DFT results

Pd2Sn (Cmc21) by PBEsol -> DOS within ~0.4 eV of EF 0.412 states/eV per atom, GH 39.81 GPa, modulus of elasticity (Hill average) 109.8 GPa, Poisson's ratio νH in the Hill approximation 0.379, speed of sound (longitudinal, polycrystalline) 4.328 km s⁻¹, S-wave velocity of the polycrystalline material 1.908 km s⁻¹
CoB4O7 (Cmcm), spins ferromagnetic by HSE06 -> calculated energy gap 5.02 eV
Hf5TiC4N2 (C2/m, no. 12) by PET-OMat-S (machine-learned potential) -> lowest zone-centre optic mode frequency (negative when imaginary) 96.95 cm^-1
LiSb3O8 (C2/m, no. 12) by mBEEF (remark: doubtful: it relaxed to a cell whose proportions differ from the given one's by over 8%) -> volume per atom 14.4 Å³ per atom [observed: LiSb3O8 (P21/c): volume = 11.20 Å³/atom (diffraction)]
InGa4AlSb6 (Pmm2, no. 25) by MS0 -> ΔEf -0.15 eV atom⁻¹
C4N5S3 (P-1, no. 2), 4 GPa by r2SCAN+D3(BJ) -> volume per atom 11.7 Å³ per atom [observed: C4N5S3 (P-1) at ambient pressure: volume = 13.91 Å³/atom (293 K, diffraction)]
C11H6ClO3P (P-1, no. 2), 4.5 GPa by PBE0 -> calculated minimum direct band gap 3.841 eV
YAu4Ga (Cmmm, no. 65), using the YCu4Ga cell parameters by PET-OMat-S (machine-learned potential) -> bulk modulus K 379 GPa
Cd3Hg4S3Se4 (R3m, no. 160), using the Cd3Pb4S3Se4 cell parameters by r²SCAN (remark: doubtful: a control may not isolate what it is meant to, or may not be quite as described) -> DOS within ~0.4 eV of EF 0.162 states/eV per atom
TiPt5P (P4/mmm, no. 123) by HSE06 -> DOS within ~0.2 eV of EF 0.326 states/eV per atom
NaFeClBr3 (P1, no. 1), using the AgFeClBr3 cell parameters by N12 -> maximum local spin moment 3.517 Bohr magnetons
TaCoPt2Al4 (P4/mmm), on the lattice of TaCoNi2Al4 by LDA -> net magnetization 0.00 Bohr magnetons per atom
Sb4S3 (R-3m, no. 166), ε_biax = -2% in the (0001) plane by LDA (remark: doubtful: it relaxed to a cell whose proportions differ from the given one's by over 8%) -> volume per atom 24.5 Å³ per atom
LaCrH6 (R-3m) by r2SCAN+SOC (remark: not the ground state) -> maximum local spin moment 2.879 Bohr magnetons, largest orbital moment magnitude on any atom 0.017 Bohr magnetons
Hf4TiMo (Amm2, no. 38), 8 GPa by PBEsol -> volume per atom 18.5 Å³ per atom
C3H9ClSi (P2_1/m, no. 11), 0.5 GPa by HSE06+D3 -> volume per atom 10.6 Å³ per atom [observed: C3H9ClSi (P21/m) at ambient pressure: volume = 11.72 Å³/atom (157 K, diffraction)]
HfZrSi4C6 (Cm, no. 8) by PBEsol -> mh* (harmonic average over directions) 0.857 m₀
Pt6Mn5Fe (C2/m, no. 12) by PBEsol (remark: not the ground state) -> ΔEf -0.11 eV atom⁻¹
RuCoSi (P4/nmm, no. 129) by LDA (remark: doubtful) -> volume per atom 11.7 Å³ per atom
WCrSi3C5 (P3m1, no. 156) by PBEsol+DMFT -> largest screened d-shell local moment in the paramagnetic phase 1.357 Bohr magnetons, max. instantaneous d moment 2.259 Bohr magnetons, mass enhancement m*/m 3.119
U3O8 (Cmmm), started as C222 by PBEsol+U+SOC -> net magnetization 0.13 Bohr magnetons per atom
CaZnAsI (R-3m, no. 166), under +3.6% shear between [1-100] and [0001] by HSE06+D3(BJ) -> calculated energy gap 1.54 eV
beta-tridymite SiO2, under +1.2% shear between [1-100] and [0001] by BLYP -> calculated minimum direct band gap 5.476 eV [observed: unstrained SiO2 (P42/mnm): optical gap = 8.75 eV (single crystal, 290 K, optical absorption threshold)]
Fe2Co3Ga (P-3m1, no. 164) by PBEsol -> DOS within ~0.4 eV of EF 0.641 states/eV per atom, spin polarization near EF -40.13 %, maximum local spin moment 2.748 Bohr magnetons